DFT results

compound & symmetry & system & theory & remark & calculated bandgap [eV] & measured \\
\hline
(112̄0) Cd₂SSe surface & R3̄m & 4.0 Å thick film & PW91 & - & 1.18 & - \\
YScCl₆ & R3 & - & GLLB-SC & - & 6.71 & - \\
(010) PtPdSe₄ surface & P2₁/c & 11.8 Å thick film & HSE06 & - & 0.74 & - \\
MoWS4 & Cm & sheet, 3 layers & PBE+D3(BJ) & - & 1.01 & MoWS4 (alloy, P63/mmc): band gap 2.2 eV (1 layer, 300 K, scanning tunnelling spectroscopy) \\
Zn2SiGeAs4 & I-4 & - & PBE & - & 0.40 & - \\
ScGaN₂ & P4/mmm & - & PBE0 & - & 1.15 & - \\
(112̄0) HfMoN₂ surface & P6̄m2 & 7.3 Å thick film & PBEsol & - & 0.00 & - \\
BiSbTe₃ & Cm & 2D sheet, thickness of 2 layers & PBE+D3(BJ) & - & 0.24 & - \\
BaTe2S & P-421m & - & r2SCAN & - & 0.57 & - \\
WV2MoO10 & P-4 & sheet, 1 layer & vdW-DF-C09 & doubtful: the gap is so narrow that the bands may be crossed or inverted & 0.12 & - \\
MgZn₂O₃ & Cm & - & HSEsol & - & 3.10 & MgZn2O3 (alloy, P63mc): band gap 3.99 eV (film, optical transmission) \\
(001) CaCl2-type CaBr₂ surface & Pnnm & 4.3 Å thick film & HSE06 & - & 6.03 & - \\
TeSeO6 & C2 & - & PBE+D3(BJ) & - & 2.00 & - \\
GeSn3O8 & Pmmm & - & HSE06@PBE & - & 2.15 & - \\
(110) rock-salt BaSe surface & - & 18.9 Å thick film & PBE & - & 1.63 & bulk BaSe (Fm-3m): band gap 3.7 eV \\
Si4H & - & sheet, with Br for the outermost H & PBEsol & - & 0.71 & - \\
InGa2Al2As5 & I-4m2 & (100) surface, 4.1 Å film & PBEsol & - & 1.34 & - \\
VS2 & - & sheet & PBEsol & - & 0.00 & - \\
Li2NbBiO6 & R-3 & - & AM05 & - & 1.21 & - \\
cadmoselite (CdSe) & - & (101̄0)-oriented surface, 3.7 Å thick film & PBE & - & 1.75 & bulk CdSe (wurtzite, P63mc): band gap 1.73 eV (at Γ) \\
(010) MgPbS₂ surface & Pmmn & 14.2 Å thick film & HSE06@PBE & - & 1.93 & - \\
Pb₃SSeTe & P3m1 & - & r2SCAN & - & 0.86 & - \\
(010) ZrTiNiSi₃ surface & Amm2 & 7.4 Å thick film & PBEsol & - & 0.00 & - \\
(112̄0) CdZnSe₂ surface & R3m & 8.1 Å thick film & HSE06@PBE & - & 2.55 & bulk CdZnSe2 (alloy, F-43m): band gap 2.1 eV (experimental value quoted from Adachi's 2009 compilation) \\
NaLiTa2O6 & R3 & - & PBE0@PBE & - & 5.88 & - \\
ZrPI & P3m1 & 2D sheet, thickness of 3 layers & r²SCAN+rVV10 & - & 0.00 & - \\
(112̄0) MgZnO₂ surface & P3m1 & 8.2 Å thick film & HSE06@PBE & - & 3.79 & Mg0.5Zn0.5O (alloy): band gap 4.5 eV (film, metastable solid solution) \\
MgZnSe2 & P3m1 & - & HSE06@PBE & - & 2.64 & - \\
w-BN & P63mc & - & PBE & - & 5.17 & BN (hexagonal (α-BN), P63/mmc): band gap 6.0 eV (approximate) \\
(010) SnSi₂Ge₃ surface & Imm2 & d_slab = 18.2 Å, hydrogen termination & HSE06@PBE & - & 1.04 & - \\
ZrSe₂ & - & 2D sheet & HSE06@PBE & - & 1.38 & - \\
α-AuSe & - & 2D sheet, layer number N = 1 & PBE+D3(BJ) & - & 0.00 & bulk AuSe (β, C2/m): band gap 0.7 eV (bulk) \\